fcc Ag by DFT (r2SCAN) → bulk modulus 104 GPa; vs experiment: bulk modulus = 100.7 GPa (298 K, isothermal)
CoFeNiPt [Pmmm] by SevenNet-0 (machine-learned potential) → bulk modulus 110 GPa
GeNi<sub>4</sub>Si<sub>3</sub> [R3] by PET-OMat-S (machine-learned potential) → bulk modulus 163 GPa
MgSe<sub>3</sub>Zn<sub>2</sub> [P3m1] by DFT (PBEsol) → bulk modulus 58 GPa
Co<sub>4</sub>Ge<sub>3</sub>Si [R3] by MACE-MPA-0 (machine-learned potential) → bulk modulus 181 GPa
Ge<sub>2</sub>Ir<sub>2</sub>Tl [P-3m1] by PET-OMat-S (machine-learned potential) → bulk modulus 133 GPa
AlInO<sub>3</sub> [P6<sub>3</sub>/mmc] by DFT (PBE) → bulk modulus 183 GPa
CHf<sub>4</sub>Si [Imma] by PET-OMAD-S (machine-learned potential) → bulk modulus 99 GPa
CN<sub>4</sub>Nb<sub>5</sub> [R-3m] by PET-OMAD-S (machine-learned potential) → bulk modulus 295 GPa
SbSc [P6<sub>3</sub>/mmc] by PET-OMat-S (machine-learned potential) → bulk modulus 52 GPa; vs experiment: SbSc (Fm-3m): bulk modulus = 58 GPa (powder, synchrotron X-ray diffraction under pressure)
Ir<sub>2</sub>MgO<sub>4</sub> [Fd-3m] by DFT (PBEsol) → bulk modulus 180 GPa
SiSn<sub>2</sub> [P3m1] by DFT (PBE) → bulk modulus 47 GPa
CoCuSn<sub>2</sub> [Pnnm] by SevenNet-0 (machine-learned potential) → bulk modulus 96 GPa
Nb3Ag [P2/m] by PET-OMAD-S (machine-learned potential) → bulk modulus 149 GPa
wurtzite BeTe [P6<sub>3</sub>mc] by PBE+D2 → bulk modulus 67 GPa; vs experiment: BeTe (zinc blende (B3), F-43m): bulk modulus = 66.8 GPa (powder, 300 K)
face-centered cubic Cu by CHGNet 0.3.0 (machine-learned potential) → bulk modulus 171 GPa; vs experiment: bulk modulus = 140 GPa (fcc)
C15 Laves phase TaV<sub>2</sub> by DFT (r2SCAN) → bulk modulus 208 GPa; vs experiment: bulk modulus = 194 GPa (resonant ultrasound spectroscopy)
AlAs<sub>3</sub>In<sub>2</sub> [P3m1] by vdW-DF2 → bulk modulus 42 GPa
Bi₂SSeTe [R3m, #160] by PET-MAD-S 1.6+D3(BJ) (machine-learned potential) → bulk modulus 36 GPa
wurtzite GaN [P63mc] by DFT (r2SCAN) → bulk modulus 197 GPa; vs experiment: bulk modulus = 195 GPa (wurtzite)
BiLaMgSb [P4/nmm] by MACE-MPA-0 (machine-learned potential) → bulk modulus 47 GPa
marcasite-type P<sub>2</sub>Ru [Pnnm] by DFT (PBE) → bulk modulus 189 GPa
3R-S<sub>2</sub>W by DFT (LDA) → bulk modulus 73 GPa; vs experiment: S2W (P63/mmc): bulk modulus = 61 GPa
Ag<sub>3</sub>IrN [Pm-3m] by SevenNet-0 (machine-learned potential) → bulk modulus 135 GPa
Gd<sub>2</sub>In<sub>2</sub>LiZn [P-6m2] by PET-OMat-S (machine-learned potential) → bulk modulus 45 GPa
BaSrTiZrO6 [Pmmm] by DFT (PBEsol) → bulk modulus 172 GPa
Ca<sub>3</sub>S<sub>4</sub>V [Pm-3m] by DFT (PBEsol) → bulk modulus 68 GPa
Ba<sub>2</sub>GeSi<sub>3</sub> [P-1] by SevenNet-0 (machine-learned potential) → bulk modulus 40 GPa
TeZn [P6<sub>2</sub>22] by PET-MAD-S 1.6+D3(BJ) (machine-learned potential) → bulk modulus 56 GPa; vs experiment: TeZn (F-43m): bulk modulus = 50.9 GPa
Cd<sub>7</sub>MgSe<sub>8</sub> [P3m1] by PET-OMat-S (machine-learned potential) → bulk modulus 45 GPa
KBa4P3O [I4/mcm] by r2SCAN+D3(BJ)-ATM → bulk modulus 35 GPa
Al<sub>4</sub>As<sub>3</sub>B<sub>4</sub>P<sub>5</sub> [P3m1] by MACE-MPA-0 (machine-learned potential) → bulk modulus 96 GPa